{"compound": "Sn3Pb3S2Se4", "space_group": "C2", "system": "(010) biaxial strain, ε∥ = +1%, ε⊥ = 0", "method": "r²SCAN", "remark": "without LO-TO splitting", "highest zone-center phonon [cm-1]": 187}
{"compound": "iron diboride (FeB2)", "space_group": "Pnma", "method": "HSE06", "calculated smallest direct gap [eV]": 1.419}
{"compound": "HgGaBr", "space_group": "P3m1", "method": "r2SCAN+rVV10", "remark": "doubtful: the gap is so narrow that the bands may be crossed or inverted", "calculated band gap [eV]": 0.07}
{"compound": "BaRuIn3", "space_group": "Pm-3m", "method": "PBEsol", "density of states within about 0.2 eV of the Fermi level [states/eV per atom]": 0.608, "shear modulus (Hill average) [GPa]": 32.81, "Young's modulus (Hill average) [GPa]": 84.88, "elastic constant C11 [GPa]": 176.5, "elastic constant C12 [GPa]": 14.46, "elastic constant C44 [GPa]": 16.03}
{"compound": "MgZn4O5", "space_group": "I4/mmm", "observed": "Zn0.8Mg0.2O (alloy, wurtzite, P63mc): optical gap 3.75 eV (film, 300 K, nominal composition, Mg fraction 0.1725 by EDX, Tauc plot of absorption)", "method": "HSE06", "calculated band gap [eV]": 3.07}
{"compound": "Ag2HgSiS2Se2", "space_group": "Fmm2", "method": "WC", "remark": "without LO-TO splitting", "highest zone-center phonon [cm-1]": 466}
{"compound": "ordered Cd0.25Zn0.75O", "space_group": "R3m", "observed": "Cd0.25Zn0.75O (alloy, P63mc): band gap 2.46 eV (film, near-band-edge luminescence)", "method": "HSE06", "calculated smallest direct gap [eV]": 1.631}
{"compound": "stannite silver zinc tin sulfide", "method": "optB86b-vdW", "volume [Å³/atom]": 22.9}
{"compound": "ZrCuSn", "space_group": "P63mc", "system": "+1% (0001) biaxial strain", "method": "HSE06", "calculated band gap [eV]": 0.00}
{"compound": "Y2ZnPd3", "space_group": "R-3m", "method": "HISS", "calculated band gap [eV]": 0.00}
{"compound": "Ni3ZnC", "space_group": "Pm-3m", "system": "-0.8% biaxial strain in the (001) plane", "method": "HSE06", "remark": "without LO-TO splitting", "highest zone-center phonon [cm-1]": 583}
{"compound": "Sc4SiSeS2", "space_group": "P2/m", "method": "PBEsol", "remark": "without LO-TO splitting", "highest zone-center phonon [cm-1]": 368}
{"compound": "V-phase Sc2AlSi2", "method": "LDA", "calculated band gap [eV]": 0.00}
{"compound": "Hg4ZnSeTe4", "space_group": "R3m", "method": "PBEsol", "remark": "without LO-TO splitting", "highest zone-center phonon [cm-1]": 178}
{"compound": "LaAg2Sn2", "space_group": "I4/mmm", "method": "HSE06", "remark": "doubtful: it includes the strain energy of another functional's geometry", "formation energy [eV/atom]": -0.51}
{"compound": "YCuS2", "space_group": "P3m1", "method": "PET-OMAD-S (machine-learned potential)", "elastic constant C44 [GPa]": 29.84, "Poisson's ratio (Hill average)": 0.301, "longitudinal speed of sound in a polycrystal [km/s]": 5.353, "transverse speed of sound in a polycrystal [km/s]": 2.858, "elastic Debye temperature [K]": 353.4}
{"compound": "Ga5PAs4", "space_group": "I-4m2", "system": "-1.6% biaxial strain in the (001) plane", "method": "TM", "remark": "doubtful: the cell may not be fully relaxed", "energy relative to the unstrained cell [meV/atom]": 2.492, "mean in-plane stress, positive in tension [GPa]": -2.092}
{"compound": "YAl", "space_group": "Cmcm", "method": "PBEsol", "lowest optical phonon at the zone centre (negative if imaginary) [cm⁻¹]": 122.6}
{"compound": "TaNiSi", "space_group": "F-43m", "system": "P = 10 GPa", "method": "WC", "volume [Å³/atom]": 14.1}
{"compound": "2H-CuAlO2", "space_group": "P63/mmc", "system": "-3.6% biaxial strain in the (11-20) plane", "observed": "unstrained CuAlO2 (rhombohedral delafossite, R-3m): highest zone-centre phonon 767.2 cm⁻¹ (Raman spectroscopy)", "method": "r²SCAN", "remark": "without LO-TO splitting", "highest zone-center phonon [cm-1]": 919}
{"compound": "Al2BNP2", "space_group": "Cm", "method": "PET-MAD-S 1.6 (machine-learned potential)", "formation energy [eV/atom]": -0.65}
{"compound": "Pt4AgTiCu4", "space_group": "Pmmm", "system": "P = 20 GPa", "method": "EAM (force field)", "volume [Å³/atom]": 12.5}
{"compound": "L12 NbRu3", "space_group": "Pm-3m", "system": "-0.8% biaxial strain in the (111) plane", "method": "r²SCAN", "volume [Å³/atom]": 14.3}
{"compound": "BeZnSeTe", "space_group": "Pmm2", "method": "HSE06", "calculated band gap [eV]": 2.34}
{"compound": "Sr2PtCo3", "space_group": "R-3m", "method": "BLYP", "remark": "doubtful: it includes the strain energy of another functional's geometry", "formation energy [eV/atom]": -0.11}
{"compound": "Ru2Co", "space_group": "P-62m", "method": "PBEsol", "volume [Å³/atom]": 12.3}
{"compound": "CdHgZnS3", "space_group": "P3m1", "method": "HSE06", "calculated smallest direct gap [eV]": 1.547}
{"compound": "B4NP2Sb", "space_group": "P3m1", "method": "r²SCAN", "lowest optical phonon at the zone centre (negative if imaginary) [cm⁻¹]": -87.54}
{"compound": "Cs2RbAsF6", "space_group": "Fm-3m", "method": "HSE06", "lattice constant a [Å]": 9.499, "density [g/cm³]": 4.186, "mean distance to the nearest neighbour [Å]": 2.382}
{"compound": "Mg2ZnSSe2", "space_group": "P3m1", "method": "r²SCAN", "lowest optical phonon at the zone centre (negative if imaginary) [cm⁻¹]": 32.44}
{"compound": "Ir7Rh2", "space_group": "P-31m", "method": "MS0", "volume [Å³/atom]": 13.7}
{"compound": "ordered Hf0.5Zr0.5GeO4", "space_group": "I-4m2", "method": "PBEsol", "hole mass (harmonic mean over directions) [m_e]": 2.360, "shear modulus (Hill average) [GPa]": 87.03, "Young's modulus (Hill average) [GPa]": 229.3, "highest zone-centre vibration of the computed cell [cm⁻¹]": 887.0, "energy of mixing from ZrGeO4 and HfGeO4 in the I41/amd structure [meV/atom]": 0.140, "Poisson's ratio (Hill average)": 0.317}